First-principles data

We ran PBEsol on rhombohedral CaSrRbO6I in R3, rhombohedral and found that its direction-averaged optical dielectric constant is 3.272 and its directionally averaged long-wavelength refractive index is 1.809.
We ran PET-OMAD-S (machine-learned potential) on orthorhombic Si4CGe3 in Amm2, orthorhombic and found that its E_f is 0.2 eV atom⁻¹.
When HgZn3STe3 in P3m1 (+2.4% biaxial strain in the (10-10) plane) is calculated with GAM (remark: without LO-TO splitting), the top zone-centre optical mode is 260 cm^-1.
In the lab, Ir (Fm-3m) shows a volume of 14.15 Å³/atom (diffraction). When fcc Ir in Fm-3m is calculated with GFN1-xTB (tight binding), the cell volume per atom is 15 Å³/atom.
When tetragonal AgCd2AlS4 (silver cadmium aluminum sulfide) in I-42m, tetragonal is calculated with PBEsol (remark: doubtful), the direction-averaged optical dielectric constant is 6.223, the lattice thermal conductivity at 300 K, averaged over x, y and z is 2.936 W m⁻¹ K⁻¹, the lattice thermal conductivity perpendicular to the c axis at 300 K is 3.052 W m⁻¹ K⁻¹, the κ_L along the c axis at 300 K is 2.703 W m⁻¹ K⁻¹, the isotopically pure lattice thermal conductivity κ_pure at 300 K, averaged over x, y and z is 2.958 W m⁻¹ K⁻¹ and the directionally averaged long-wavelength refractive index is 2.495.
We ran LDA on trigonal ordered Sc0.5In0.5N in P-3m1, trigonal and found that its electron effective mass is 0.37 mₑ.
We ran PBEsol on Pt3Ni2Au in P4/mmm (at 10 GPa) and found that its lowest optical phonon frequency at Γ (imaginary shown as negative) is 66.83 cm^-1.
When Zr3TiBi2P2 in P3m1 is calculated with r²SCAN, the theoretical density is 7.850 g/cm^3, the nearest-neighbor distance averaged over all atoms is 2.663 Å, the cell parameter a is 3.823 Å, the c lattice constant is 13.40 Å and the average Zr-site bond length (3 nearest neighbors) is 2.596 Å.
We ran HSE06+D3(BJ) on rhombohedral HfOHI in R-3m, rhombohedral and found that its E_f is -1.9 eV atom⁻¹.
We ran evGW@r²SCAN on orthorhombic Cs2SiP2 in Ibam, orthorhombic and found that its theoretical energy band gap is 2.8 eV.
When cubic Ti-Cu-Ga compound TiCu2Ga in F-43m, cubic is calculated with PBEsol, the lowest optical phonon frequency at Γ (imaginary shown as negative) is 163.1 cm^-1, the electron-phonon interaction constant lambda is 0.380 and the electron mean free path at 300 K is 5.129 nm.
When tetragonal ordered Mg0.2Cd0.4Zn0.4Se in I-4m2, tetragonal is calculated with PBEsol, the elastic-constant Debye temperature T_D is 221.0 K.
We ran MACE-MPA-0 (machine-learned potential) on trigonal Al4NP3 in P3m1, trigonal (remark: without LO-TO splitting) and found that its top zone-centre optical mode is 671 cm^-1.
We ran HSE06 on Ca2PtBi3 in R32 (remark: doubtful: the cell and its end members may not have kept one structure) and found that its formation energy referenced to the P63/mmc phases of CaBi and PtBi is 103.7 meV per atom.
We ran revTPSS on orthorhombic Sc-Mn-Ni-Rh compound ScMnNiRh in Pmmm, orthorhombic and found that its net spin moment is 1.1 Bohr magnetons per atom.
When Cu2SiS3 (low-temperature form, Cc) is measured, a = 5.29, c = 10.156 Å (298 K, on the paper's own axes). When unstrained Cu2SiS3 (monoclinic, Cc) is measured, the density is 3.9 g/cm³ (low-temperature modification, experimental density). We ran r²SCAN on monoclinic Cu2SiS3 in Cc, monoclinic ((001) plane strained biaxially by +3%) and found that its cell parameter a is 6.497 Å, its cell length b is 11.44 Å, its c lattice constant is 6.202 Å, its theoretical density is 3.835 g/cm^3, its nearest-neighbor distance averaged over all atoms is 2.196 Å and its shortest Si nearest-neighbour distance is 2.116 Å.
We ran MACE-MPA-0 (machine-learned potential) on monoclinic InGaPBi in Cc, monoclinic and found that its bulk modulus B is 49 GPa.
When tetragonal Sc2InN3 (scandium indium nitride) in I4/mmm, tetragonal ((001) plane strained biaxially by +0.75%) is calculated with GW (G0W0 from HSE06), the theoretical energy band gap is 1.7 eV.
When tetragonal Ti-Bi compound Ti2Bi in I4/mmm, tetragonal is calculated with r²SCAN, the theoretical energy band gap is 0.0 eV.
We ran MVS on monoclinic KBO2 (potassium metaborate) in C2/m, monoclinic and found that its electron effective mass is 0.54 mₑ.
We ran r²SCAN+D3(BJ)-ATM on trigonal InB2N2P in P3m1, trigonal and found that its E_f is 0.1 eV atom⁻¹.
We ran HSE06 on orthorhombic ZrMoNiSi3 (zirconium molybdenum nickel silicide) in Amm2, orthorhombic (keeping the ZrHfNiSi3 lattice) and found that its mean density of states in a window of roughly ±0.2 eV centred on E_F is 0.347 states/eV per atom.
We ran PBEsol on tetragonal Mo-Rh-Zn compound MoRh2Zn in I4/mmm, tetragonal and found that its bulk modulus B is 253 GPa.
We ran PBEsol on In4BP2Sb3 in R3m and found that its cell volume per atom is 27 Å³/atom.
When orthorhombic Ca3SnF2 (calcium tin fluoride) in Cmcm, orthorhombic ((001) plane strained biaxially by +0.8%) is calculated with PBEsol (remark: doubtful), the direction-averaged optical dielectric constant is 10.83 and the directionally averaged long-wavelength refractive index is 3.291.
We ran HISS on TaNb2Pt3 in P4/mmm and found that its mean density of states in a window of roughly ±0.2 eV centred on E_F is 0.377 states/eV per atom.
We ran r²SCAN on tetragonal YMn2Ga2C (yttrium manganese gallium carbide) in P4/mmm, tetragonal (uniaxially strained by -2% along [100]) and found that its mean density of states in a window of roughly ±0.2 eV centred on E_F is 0.363 states/eV per atom, its spin polarization ratio near the Fermi energy is 36.30 %, its highest spin magnetic moment among all atomic sites is 2.849 μB, its energy difference ΔE with respect to the unstrained lattice is 3.978 meV per atom and its uniaxial stress σ (positive in tension) is -4.295 GPa.
When orthorhombic Y-Zn-Al-Ga compound Y6Zn3AlGa2 in Immm, orthorhombic (uniaxially strained by +1.2% along [001]) is calculated with r²SCAN (remark: without LO-TO splitting), the top zone-centre optical mode is 259 cm^-1.
When hexagonal K2AgAuTe2 (potassium silver gold telluride) in P-6m2, hexagonal is calculated with HSE06, the lowest optical phonon frequency at Γ (imaginary shown as negative) is 30.56 cm^-1.
When rhombohedral ordered Si0.5Ge0.125Sn0.375 in R3m, rhombohedral (ε_biax = +2% in the (0001) plane, all other strains zero) is calculated with HSE06 (remark: doubtful), the energy difference ΔE with respect to the unstrained lattice is 8.979 meV per atom.
We ran BLYP on cubic Mg2C (magnesium methanide) in Fm-3m, cubic ((001) plane strained biaxially by -1.5%) and found that its cell volume per atom is 13 Å³/atom.
Measurements on SnS2 (P-3m1) find a band gap of 2.1 eV (n-type). We ran r²SCAN+rVV10 on tetragonal SnS2 (tin(IV) sulfide) in I4/mmm, tetragonal and found that its theoretical energy band gap is 0.0 eV.